DFT (PBE) predicts that HfN₃NbZr [Imm2, No. 44] (+2% [100] uniaxial strain) has a density of states within about 0.2 eV of the Fermi level of 0.314 states/eV per atom, an energy relative to the unstrained cell of 5.009 meV/atom and a uniaxial stress, positive in tension of 6.981 GPa.

DFT (PBEsol) gives Ge₂NiPd [Pmn2₁, No. 31] (uniaxially strained by +4.5% along [001], zero transverse strain) a density of states within about 0.2 eV of the Fermi level of 0.317 states/eV per atom, an energy relative to the unstrained cell of 16.95 meV/atom and a uniaxial stress, positive in tension of 7.697 GPa.

PET-OMAD-S (machine-learned potential) gives GaInN₃Sc [Cm, No. 8] (remark: without LO-TO splitting) a highest zone-center phonon frequency of 661 cm⁻¹.

DFT (PBEsol) predicts that NaNiSe₂ [C2/c, No. 15] (biaxial ε_∥ = -2%, (001) plane) has a longest distance from Ni to its first shell of neighbours of 2.312 Å and a strain normal to the (001) plane of 2.181 %.

LDA+U gives BaMn₂O₆Sr [Fm-3m, No. 225] (remark: not the ground state) a net magnetic moment of 0.63 μB per atom.

DFT (PBEsol) gives N₄OSTi₄ [Cm, No. 8] (applied [001]–[010] shear of +1.12%) an energy relative to the unstrained cell of 0.117 meV/atom and a shear stress of 0.198 GPa.

DFT (PBEsol) predicts that NaPd₃ [I4/mmm, No. 139] (biaxial ε_∥ = +1%, (001) plane) has a volume of 15.5 Å³ per atom.

DFT (PBEsol) predicts that Ag₅Cl₃I₂ [Immm, No. 71] (remark: without LO-TO splitting) has a highest zone-center phonon frequency of 174 cm⁻¹.

optB88-vdW gives PbSSeZn [P-6m2, No. 187] a formation energy of -0.48 eV per atom.

SCAN predicts that Pb₃S₃SeZn [Pm, No. 6] has a calculated smallest direct gap of 1.665 eV.

DFT (PBE) predicts that Cu₂Zn [I4/mmm, No. 139] (biaxial ε_∥ = +2%, (001) plane) (remark: doubtful) has an energy relative to the unstrained cell of 0.843 meV/atom.

rev-vdW-DF2 predicts that NbVO5 [Cm] (+1.5% biaxial strain in the (001) plane) has a hole mass (harmonic mean over directions) of 2.186 m_e.

rigid-ion Morse (force field) gives cubic BaO₃Sn [Pm-3m, No. 221] an energy relative to the Imma structure of 0.00 meV/atom.

DFT (PBE) predicts that B₄CrLu [Pbam, No. 55] has a net magnetic moment of 0.00 μB per atom.

MACE-MPA-0 (machine-learned potential) predicts that CaAl2ZrO6 [Imm2] (remark: without LO-TO splitting) has a highest zone-center phonon frequency of 744 cm⁻¹.

PET-OMat-S+D3(BJ) (machine-learned potential) gives BrClCs₂ [R-3m, No. 166] a formation energy of -2.13 eV per atom.

SevenNet-l3i5 (machine-learned potential) gives Ni₂Pd [P-3m1, No. 164] a formation energy of 0.06 eV per atom.

DFT (PBEsol) gives BMo [I4₁/amd, No. 141] (+3% [100] uniaxial strain) a volume of 10.3 Å³ per atom. Experimentally, unstrained BMo (I41/amd) has a volume of 10.23 Å³/atom (diffraction).

CHGNet 0.3.0 (machine-learned potential) predicts that body-centered cubic Mo has a shear modulus (Hill average) of 48.15 GPa, a Young's modulus (Hill average) of 136.9 GPa, an elastic constant C11 of 366.6 GPa, an elastic constant C12 of 254.4 GPa, an elastic constant C44 of 43.48 GPa and a Poisson's ratio (Hill average) of 0.422. In experiments on Mo (Im-3m), the shear modulus is 122 GPa (298 K), the Young's modulus is 331 GPa (wire filament), the C11 is 441 GPa (single crystal, 293 K), the C12 is 176 GPa (single crystal, 293 K, ultrasonic), the C44 is 109.2 GPa (single crystal, 273 K) and the Poisson's ratio is 0.32.

DFT (PBE) gives a sheet of PtSe2 an electron affinity of 4.35 eV.

vdW-DF-cx gives MgSn3Zn2O6 [P3m1] (remark: doubtful: it includes the strain energy of another functional's geometry) a formation energy of -1.46 eV per atom.

SevenNet-0 (machine-learned potential) predicts that Al₃O₆Sc [R-3, No. 148] has a shear modulus (Hill average) of 106.1 GPa, a Young's modulus (Hill average) of 272.4 GPa, a highest zone-centre vibration of the computed cell of 755.1 cm⁻¹, an energy relative to the R3 order of 12.78 meV/atom, a Poisson's ratio (Hill average) of 0.284 and a longitudinal speed of sound in a polycrystal of 9.523 km/s.

PET-OMAD-S (machine-learned potential) gives InN₃Sc₂ [C2/m, No. 12] a volume of 11.6 Å³ per atom.

DFT (PBEsol) gives HfSi2 [Fm-3m] a density of 6.594 g/cm³, a mean distance to the nearest neighbour of 2.677 Å, a lattice constant a of 6.183 Å and a shortest distance from Hf to another atom of 2.677 Å. Measurements on HfSi2 (Cmcm) find a density of 8.03 g/cm³ (theoretical density).

PBE+D3(BJ) gives Al₂NP [R3m, No. 160] an elastic constant C44 of 51.48 GPa.

DFT (PBEsol) gives Ba₂FeNbO₆ [P4/mmm, No. 123] (under 7.5 GPa) (remark: doubtful) a volume of 12.3 Å³ per atom.

PET-OMat-S+D3(BJ) (machine-learned potential) gives ZrSiC2 [P63mc] (+3% biaxial strain in the (0001) plane) a volume of 13.8 Å³ per atom.

PET-OMat-S (machine-learned potential) predicts that AuF₄Na [I4/mcm, No. 140] (biaxial ε_∥ = +2%, (110) plane) has a volume of 15.3 Å³ per atom. Experiment gives unstrained AuF4Na (I4/mcm) a volume of 13.90 Å³/atom (diffraction).

DFT (PBE) predicts that LiFeN [P63mc] has a volume of 10.9 Å³ per atom.

DFT (PBEsol) gives GeSi₂ [C2/c, No. 15] (remark: doubtful) a mean electron effective mass of 0.29 electron masses.

DFT (PBE) gives tetragonal PbTiO3 [P4mm] (+1.5% uniaxial strain along [110]) a lattice constant a of 3.868 Å, a lattice constant c of 4.686 Å, a density of 7.180 g/cm³, a mean distance to the nearest neighbour of 1.994 Å, a shortest distance from O to its first shell of neighbours of 1.741 Å and a longest distance from O to its first shell of neighbours of 1.998 Å. In the lab, unstrained PbTiO3 (P4mm) shows a density of 7.9 g/cm³ (single crystal). In the lab, unstrained PbTiO3 (tetragonal, P4mm) shows a = 3.905, c = 4.152 Å (298 K).

DFT (PBE) gives PdNiZnAg [Cm] (on the lattice of PdNiAuAg) a mean distance to the nearest neighbour of 2.712 Å and a mean distance from the Zn site to its 12 nearest neighbours of 2.811 Å.